Simulation summary

Sc5AsSe4 in Immm, V_Sc⁰ center (site 2 of 3), 30-atom cell, from the pure elements
functional: HSE06
remark: doubtful: it includes the strain energy of another functional's geometry
defect formation energy: 0.04 eV

Hf3GaN in Cmcm
functional: r2SCAN+SOC
electronic DOS in a window of about ±0.4 eV centered on the Fermi energy: 0.469 states/eV per atom

Pb2RuBiO6 in P21/c, (001) surface, 4.2 Å film
functional: r2SCAN
remark: not the ground state
EA: 4.36 eV

Ni3ZnAl2 in P4/mmm
functional: MACE-MPA-0 (machine-learned potential)
elastic stiffness constant C44: 110.2 GPa
ν_H: 0.337

KInP in C2/m, Ba_K center, 1 in 12
functional: HSE06
calculated largest energy gap near the Fermi level: 0.895 eV
calculated electronic gap between occupied and empty levels: 0.000 eV

Pd4AgO8 in C2/m, N substituting for O (site 2 of 3), 1 in 16
functional: SevenNet-0 (machine-learned potential)
remark: doubtful
ΔE_sub: 2.60 eV

Mn2NiO8 in P-3, sheet, 3 layers
functional: HISS
EA: 7.09 eV

cotunnite hafnium dioxide in Pnma
functional: HSE06
cell length a: 5.533 angstrom
lattice constant b: 3.318 angstrom
cell parameter along the c axis: 6.468 angstrom
calculated density: 11.78 g/cm3
mean distance to the closest neighbouring atom: 2.135 angstrom
minimum interatomic distance: 2.130 angstrom
experiment: HfO2 (phase not stated): density 10.1 g/cm³

ordered Hf0.8Zr0.2Se2 in C2/m
functional: LDA
remark: doubtful: the gap is so narrow that the bands may be inverted
hole effective mass (harmonic mean over directions): 0.218 m0

cubic perovskite RbUO3
functional: r2SCANh
calculated electronic gap between occupied and empty levels: 2.605 eV
largest local magnetic moment (spin contribution): 0.892 Bohr magnetons
experiment: ordered moment 0.2 μB (for U, roughly, at a low temperature, by neutron diffraction, on a powder)

Ba6PtS5 (010) surface in C2/m, 20.1 Å film
functional: PBEsol
surface energy: 0.72 J/m²

PbCd5S2Se4 in Cm
functional: HSE06
cell length a: 18.86 angstrom
lattice constant b: 4.311 angstrom
cell parameter along the c axis: 8.821 angstrom

MgAg6Bi in P-6m2, Bi_Ag⁰ center (site 2 of 2), 24-atom cell, from the pure elements
functional: TM
remark: doubtful: it includes the strain energy of another functional's geometry
defect formation energy: 0.15 eV

Nb3W9S16Cl2Te6 in Cm, far pair
functional: r2SCAN+D3(BJ)
remark: doubtful: the cells may differ in a second way, such as a distortion that only some of them made, so their differences needn't come from the stated change
defect pairing energy (negative when pairing is favourable): -1.052 eV

YTi2Co2 in I4/mmm
functional: BEEF-vdW
remark: doubtful: it includes the strain energy of another functional's geometry
E_f: -0.28 eV/atom

Hg3Te2Cl2 in I213, I substituting for Te, 1 in 8
functional: HSE06
remark: doubtful
ΔE_sub: 1.30 eV

BaIrSbO6 (11-20) surface in P312, 5.3 Å film
functional: HSE06
calculated E_gap: 2.42 eV

Mg2CdSc6In3 in C2/m
functional: r2SCAN
incompressibility: 66 GPa

ZrAuCu in P-6m2, (11-20) surface, 11.2 Å film
functional: HSE06
calculated E_gap: 0.00 eV

Bi2OSF2 in Pmc2_1, Ti_Bi center (7-fold site), 1 in 8
functional: r2SCAN+D3(BJ)
net magnetic moment of the simulation cell (spin only): 1 Bohr magnetons
largest local magnetic moment (spin contribution): 0.224 Bohr magnetons

TiTaNbRh in F-43m, Mo_Ta center, 1 in 8
functional: SCAN+rVV10
electronic DOS in a window of about ±0.4 eV centered on the Fermi energy: 0.815 states/eV per atom

Hf3ZrS2Se6, sheet
functional: SCAN+rVV10
ionization energy: 6.08 eV

PtAl4Si (10-10) surface in R-3m, 7.3 Å film
functional: N12
electronic DOS in a window of about ±0.2 eV centered on the Fermi energy: 0.371 states/eV per atom

TiTaNbRu3 in P4mm, Sc_Ta center, 1 in 4
functional: PBEsol
electronic DOS in a window of about ±0.4 eV centered on the Fermi energy: 0.767 states/eV per atom